compound, space group, case, observed, functional, remark, computed electronic band gap [eV]
Y₅Ru₂O₁₂ (yttrium ruthenium oxide), C2/m, -, -, hybrid DFT (HSE06), -, 2.25
gallium(III) antimonide, -, using the r2SCAN-rVV10 relaxed structure, "band gap 0.67 eV (zincblende, 300 K)", an optimally tuned hybrid with spin-orbit coupling, -, 0.54
KCaMnBr₆ (potassium calcium manganese bromide), P3̄1c, -, -, hybrid DFT (HSE06), -, 0.63
Ag2HgGeS4, Pc, -, -, GW (G0W0 from r2SCAN), -, 1.72
strontium monouranate, R3̄m, -, -, GW (G0W0 from r2SCAN), -, 3.22
Cu₂Nb₈O₂₁ (copper niobium oxide), C2/m, -, "band gap 1.65 eV (powder, UV-vis diffuse reflectance)", GW (G0W0 from r2SCAN), -, 1.61
terbium monobromide, R3̄m, -, -, r2SCAN+rVV10, 4f levels left out, 0.62
Rb3Pa2O5F2, I4/mmm, -, -, hybrid DFT (HSE06), -, 0.13
SrMgNiH4, P213, -, -, GW (G0W0 from r2SCAN), -, 2.98
Sr₃InRhO₆ (strontium indium rhodium oxide), R3̄c, -, -, GW (G0W0 from r2SCAN), -, 3.51
BaInTeO₆, P312, -, -, hybrid DFT (HSE06), -, 0.40
LiV₃Cl₈ (lithium vanadium chloride), R3̄m, -, -, hybrid DFT (HSE06), -, 0.29
chalcopyrite silver selenogallate, -, single point on the r2SCAN geometry, "band gap 1.8 eV (chalcopyrite, 298 K, direct)", evGW0, -, 1.81
Cu₂HgSiTe₃S, Cm, -, -, GW (G0W0 from HSE06), -, 1.03
Cr(SO₄)₂, R3, -, -, hybrid DFT (HSE06), -, 0.19
Th2Se5, Pbcn, on the r2SCAN structure, -, G0W0 from HSE06, -, 1.59
Ca₄AmN₅ (calcium americium nitride), I4/m, -, -, hybrid DFT (HSE06), -, 0.46
nantokite (copper monochloride), -, single point on the r2SCAN geometry, band gap 3.4 eV (direct), G0W0 from HSE06, -, 3.44
Cu2ZnGeSe4, I-4, on the r2SCAN structure, "band gap 1.38 eV (powder, diffuse reflectance)", "G0W0 from r2SCAN, plus r2SCAN's shift by spin-orbit coupling", -, 0.88
Cs3NaV2Cl9, C2/m, -, -, hybrid DFT (HSE06), -, 0.54
K₂Ce₂HfS₆ (potassium cerium hafnium sulfide), C2/m, -, -, hybrid DFT (HSE06), -, 2.78
CuGaO2, Pna21, -, "band gap 1.47 eV (powder, diffuse reflectance absorption edge)", GW (G0W0 from r2SCAN), -, 1.20
chalcopyrite ZnSnAs2, I-42d, -, band gap 0.7 eV, MS2, -, 0.27
SrGaTeO₆, P3̄1c, -, -, hybrid DFT (HSE06), -, 0.56
La₆RhBr₁₀ (lanthanum rhodium bromide), P1̄, -, -, r2SCAN+rVV10, -, 0.24
CsPu3O9, Cmmm, -, -, DFT (r2SCAN), -, 0.76
Cu3PSe3S, Cm, -, -, GW (G0W0 from r2SCAN), -, 1.02
CuIn₃Se₅ (copper indium selenide), P1, -, CuIn3Se5 (phase not stated): band gap 1.23 eV, GW (G0W0 from r2SCAN), -, 1.22
K₂Ce(PO₄)₂, I4₁/amd, single point on the r2SCAN geometry, K2Ce(PO4)2 (P21/c): band gap 2.46 eV (optical absorption), G0W0 from HSE06, -, 4.43
Ba₄GdPd₃O₁₂ (barium gadolinium palladium oxide), C2/m, -, -, hybrid DFT (HSE06), -, 0.15
AgAsSe2, R-3m, on the r2SCAN structure, "AgAsSe2 (rocksalt (B1), Fm-3m): band gap 0.9 eV", evGW0, -, 0.40
Cu₃O₄ (copper oxide), P2₁/c, -, -, hybrid DFT (HSE06), -, 0.39